At the PBEsol level, Ti3Pd3GeSi2 (P-62m) (-3.6% biaxial strain in the (0001) plane) shows a volume per atom of 14.4 Å^3/atom.

At the PET-OMat-S (machine-learned potential) level, Pb6SeS5 (C2/m) (-1.5% biaxial strain in the (010) plane) shows a volume per atom of 27.1 Å^3/atom.

In the lab, unstrained NaInS2 (R-3m) shows a volume of 20.76 Å³/atom (diffraction). According to PBE, NaInS2 (R-3m) (+1.2% biaxial strain in the (0001) plane) has a volume per atom of 21.9 Å^3/atom.

According to PBE, InGaSb2 (P3m1) has a volume per atom of 33.5 Å^3/atom.

According to PET-MAD-S 1.6 (machine-learned potential), Hg3ZnCdSeTe4 (Cm) has a volume per atom of 32.7 Å^3/atom.

According to PET-OMAD-S (machine-learned potential), ScPb2NbO6 (Amm2) (-1% biaxial strain in the (001) plane) has a volume per atom of 13.5 Å^3/atom.

Experiment gives CuGaSe2 (I-42d) a volume of 21.76 Å³/atom (293 K, diffraction). At the LDA level, copper gallium diselenide (I41/amd) shows a volume per atom of 17.3 Å^3/atom.

According to PBEsol, GaGe (I-4m2) has a volume per atom of 18.1 Å^3/atom.

As measured, unstrained IrO2 (P42/mnm) has a volume of 10.68 Å³/atom (diffraction). According to PBEsol, IrO2 (P42/mnm) (-1% uniaxial strain along [001]) has a volume per atom of 10.5 Å^3/atom.

According to rVV10, Pb2SSe (P4mm) has a volume per atom of 29.0 Å^3/atom.

As measured, CuC5N3H4S (P21) at ambient pressure has a volume of 12.08 Å³/atom (293 K, diffraction). According to r2SCAN+D3(BJ), CuC5N3H4S (P21) (at 4 GPa) has a volume per atom of 9.7 Å^3/atom.

Experimentally, AgCl (Fm-3m) has a volume of 21.33 Å³/atom (diffraction). At the GFN1-xTB (tight binding) level, AgCl (P63/mmc) shows a volume per atom of 25.9 Å^3/atom.